r2SCAN+rVV10 gives Sr8Ga2O [C2/m] a volume of 39 Å³ per atom. r2SCAN+rVV10 gives the (110) NaGaTe2 surface [I4/mcm] (remark: may be polar) a surface energy of 0.7 J/m². r²SCAN predicts that CaCu$_{4}$P$_{2}$ [Cmmm, #65] has a density of 5.92 g/cm³, an energy above competing phases of 58 meV/atom, a cohesive energy of 3.95 eV/atom and a states at Fermi level of 0.27 per eV per atom. r2SCAN, with independent particles predicts that Al3B5 [R-3m] has a film's extinction coefficient k at 248 nm of 1.63 and a film's refractive index n at 248 nm of 2.12. r²SCAN predicts that Li$_{2}$ScAg$_{11}$B$_{4}$ [P$\bar{3}$m1, #164] (spin-orbit: if heavy) has a phonon-limited resistivity at 300 K along the best direction of 3.58 μΩ cm, a ratio of the highest to the lowest resistivity by direction of 19.69, a phonon-limited resistivity at 77 K by Ziman's formula in r2SCAN, with any correction for spin-orbit coupling of 0.79 μΩ cm, a rise of the phonon-limited resistivity with temperature at 300 K in r2SCAN, with any correction for spin-orbit coupling of 0.415 % per K, a Drude lifetime of the electrons at 300 K in r2SCAN, with any correction for spin-orbit coupling of 23.3 fs and a plasma energy in r2SCAN, with any correction for spin-orbit coupling of 6.32 eV. r2SCAN+rVV10 predicts that Li$_{17}$Mg$_{5}$Pd$_{7}$Ge$_{7}$Te$_{4}$ [R3m, #160] has a shear modulus of 27 GPa and a Young's modulus of 70 GPa. r²SCAN predicts that B2 NiAl has a resistivity at 300 K of a square wire 8 nm wide in r2SCAN of 15.1 μΩ cm. r2SCAN+U predicts that KCuO2 [Immm] has a lattice thermal conductivity along a at 300 K by the Boltzmann equation in r2SCAN+U of 2.12 W/(m K), a lattice thermal conductivity along b at 300 K by the Boltzmann equation in r2SCAN+U of 3.11 W/(m K), a lattice thermal conductivity along c at 300 K by the Boltzmann equation in r2SCAN+U of 12.48 W/(m K), a lattice thermal conductivity in its best direction at 300 K by the Boltzmann equation in r2SCAN+U of 12.48 W/(m K), a free path beyond which half of the heat is carried at 300 K by the Boltzmann equation in r2SCAN+U of 7.6 nm and a mean lattice thermal conductivity with one isotope of each element at 300 K by the Boltzmann equation in r2SCAN+U of 5.97 W/(m K). r²SCAN gives Lu$_{2}$Sc$_{4}$SiS$_{5}$ [Cm, #8] a bulk modulus of 96 GPa. r2SCAN+rVV10 predicts that Na$_{2}$SnGeBr$_{6}$ [R3, #146] has a shear modulus of 4 GPa and a Young's modulus of 10 GPa. r²SCAN predicts that CaCu$_{9}$Zn$_{4}$ [I4/mcm, #140] has a bulk modulus of 112 GPa. HSE06+D3 predicts that BiCdO$_{2}$I [Pnma, #62] has a calculated least direct gap of 2.97 eV, a density of 7.10 g/cm³ and an energy above competing phases of 33 meV/atom. In the lab, BiCdO2I (alloy, I4/mmm) shows a band gap of 2.52 eV (nanostructure, optical absorption edge). r2SCAN+rVV10 gives Hg$_{2}$AsO$_{3}$ [P$\bar{3}$1m, #162] a density of 6.55 g/cm³, an energy above competing phases of 100 meV/atom and a cohesive energy of 2.96 eV/atom. HSE06+D3 gives B$_{2}$O$_{3}$ [P2$_{1}$2$_{1}$2$_{1}$, #19] a calculated band gap of 8.2 eV. Measurements on B2O3 (amorphous) find an optical gap of 7.2 eV. r²SCAN predicts that Y$_{3}$Sc$_{4}$Se$_{8}$ [R$\bar{3}$m, #166] has a bulk modulus of 75 GPa. r2SCAN+rVV10 gives patronite VS$_{4}$ [C2/c, #15] a free path beyond which half of the heat is carried at 300 K by the Boltzmann equation in r2SCAN of 38.1 nm and a share of the heat-carrying phonons' scattering that is by four-phonon collisions at 300 K by the Boltzmann equation in r2SCAN of 10.4 %. r2SCAN+rVV10 predicts that half-Heusler TaIrGe (temperature: 300, grain: 20) has a lattice thermal conductivity in its best direction at 300 K by the Boltzmann equation in r2SCAN of 35.63 W/(m K), a mean lattice thermal conductivity with one isotope of each element at 300 K by the Boltzmann equation in r2SCAN of 37.15 W/(m K), a share of the heat-carrying phonons' scattering that is by four-phonon collisions at 300 K by the Boltzmann equation in r2SCAN of 4.0 %, a free path beyond which half of the heat is carried at 300 K by the Boltzmann equation in r2SCAN of 80.1 nm, a lattice thermal conductivity along a at 300 K by the Boltzmann equation in r2SCAN of 35.63 W/(m K) and a lattice thermal conductivity along b at 300 K by the Boltzmann equation in r2SCAN of 35.63 W/(m K). PBEsol predicts that HfTa$_{3}$V$_{6}$Si$_{2}$ [P3m1, #156] has a formation energy of -0.4 eV per atom. r2SCAN, at 300 K with vibrations gives AlRhO$_{3}$ [P6$_{3}$/mmc, #194] a volume at 300 K with vibrations by r2SCAN of 9.87 Å³ per atom. phonons at Γ and the response to a field (r2SCAN) predicts that InGa$_{12}$AlN$_{14}$ [Pmc2$_{1}$, #26] has a static permittivity, as AMSET was given it of 10.0 and a polar phonon's effective energy of 89 meV. Boltzmann equation in PET-MAD, on a structure that the potential relaxed and DFT didn't predicts that Mg$_{2}$ZnAsP [I4$_{1}$/acd, #142] (temperature: 300) has a mean lattice thermal conductivity at 300 K by the Boltzmann equation in a learned potential of 1.12 W/(m K), a lattice thermal conductivity in its best direction at 300 K by the Boltzmann equation in a learned potential of 1.25 W/(m K), a lattice thermal conductivity in its worst direction at 300 K by the Boltzmann equation in a learned potential of 0.87 W/(m K), a ratio of the best direction's lattice thermal conductivity to the worst's at 300 K by the Boltzmann equation in a learned potential of 1.45, a mean lattice thermal conductivity with one isotope of each element at 300 K by the Boltzmann equation in a learned potential of 1.13 W/(m K) and a mean width of the phonons, as a share of their frequency, at 300 K by the Boltzmann equation in a learned potential of 3.25 %. r²SCAN predicts that the (110) surface of Ir4Sn7Ge [P-43m] has a surface energy of 1.0 J/m². r²SCAN gives Ni3Cu [Pm-3m] a shear modulus of 88 GPa and a Young's modulus of 231 GPa. r²SCAN predicts that Na$_{4}$Bi$_{2}$O [P2/m, #10] (wavelength: 633, thickness: 10) has a least plasma energy over polarisations of 0.02 eV, a ratio of the second-greatest to the greatest of the three principal plasma energies of 0.73, a width of the clear window above the lowest plasmon of 0.48 eV, a reflectance at 633 nm of 62 %, a plasmonic quality −ε1/ε2 at 633 nm of 2.24 and a lightness L* of 83.